Within MACE-MPA-0 (machine-learned potential), tetragonal CaPtSi (space group #129) is found to have an incompressibility of 73 GPa.

Within LDA, rhombohedral BHfNNb (space group #160) (remark: doubtful: it includes the strain energy of another functional's geometry) is found to have a formation enthalpy of -1.22 eV/atom.

Within r²SCAN, rhombohedral BeS4Zn3 (space group #160) (ε = +2.4% along [1-100], all other strain components zero) (remark: without LO-TO splitting) is found to have a top zone-centre optical mode of 587 cm⁻¹.

Within vdW-DF2, cubic FeGeRhRu (space group #216) is found to have a min. optical phonon freq. at Γ (imag. as negative) of 148.5 cm⁻¹.

hexagonal gallium phosphide (+1.5% biaxial strain parallel to (11-20)) was studied in BLYP, where its average volume per atom equals 22.5 A^3/atom. Measurements on unstrained GaP (F-43m) find a volume of 20.24 Å³/atom (diffraction).

tetragonal Al2InSb4Sc (space group #82) (cell parameters taken from InGaAl2Sb4) was studied in PBEsol, where its min. optical phonon freq. at Γ (imag. as negative) equals 26.71 cm⁻¹.

hexagonal LiNbTe2 (space group #194) was studied in PBEsol, where its incompressibility equals 55 GPa.

Within optB88-vdW, WMoRh6 (space group P-6m2) (remark: doubtful: it includes the strain energy of another functional's geometry) is found to have a formation enthalpy of -0.26 eV/atom.